Computed values

crystal	space group	system	method	result	measured
AcAl4	No. 139	-	DFT (r2SCAN)	E_f -0.35 eV/atom	-
Ga2SeS	No. 164	-	r²SCAN+rVV10	K_0 34 GPa	-
Co2Zn3	No. 213	-	DFT (r2SCAN)	maximum magnetic moment on an individual atom 1.68 μB; spontaneous magnetization 0.59 T; Fermi-level spin polarization magnitude 30 %; energy change from FM to the most stable non-FM ordering 70 meV per magnetic atom	-
silver orthosilicate (Ag4SiO4)	No. 86	-	DFT (r2SCAN)	mean atomic volume 14.5 Å3/atom	volume = 14.75 Å³/atom (diffraction)
yttrium gallium garnet (Y3Ga5O12)	-	-	r²SCANh	calculated minimum direct band gap 5.22 eV; density 5.83 g/cm^3; formation energy with respect to competing phases -49 meV per atom	optical gap = 5.5 eV (295 K, absorption onset), density = 5.799 g/cm³ (garnet)
CuGaSiTe4	I222	-	hybrid DFT (HSE06)	calculated minimum direct band gap 1.02 eV; calculated band gap including spin-orbit coupling 0.78 eV; density 4.99 g/cm^3; formation energy with respect to competing phases 103 meV per atom	CuGaSiTe4 (tetragonal): density = 5.25 g/cm³ (calculated from X-ray cell)
Fe2AlGe	Fm-3m	-	DFT (r2SCAN)	mean atomic volume 11.7 Å3/atom	-
KSi25P5	Imm2	-	a learned potential, on slabs that it relaxed and DFT didn't	area-weighted surface energy of the Wulff shape (MLIP-relaxed slabs, no DFT relaxation) 0.53 J/m²; area fraction of the dominant facet family in the Wulff shape (MLIP-relaxed slabs, no DFT relaxation) 75 %; flatness of the equilibrium crystal shape from slabs relaxed with a machine-learning potential rather than DFT 5.44; Wulff shape elongation (MLIP-relaxed slabs, no DFT relaxation) 1.03; equilibrium morphology sphericity (slabs optimised by ML potential, not by DFT) 0.59	-
Ba2Pd3Ag8Cd6	R-3m	(10-11) surface	RPBE	ΔE_ads of undissociated CO2 at the RPBE level -0.35 eV	-
NaAlSe2	C2/c	-	r²SCAN+rVV10	magnetization M 0.00 μB per atom	-
Ti3TaN2	No. 63	(112) face	DFT (r2SCAN)	work function Φ 3.22 eV	-
HfMnNi4	No. 216	-	DFT (r2SCAN)	magnetization M 0.82 μB per atom	-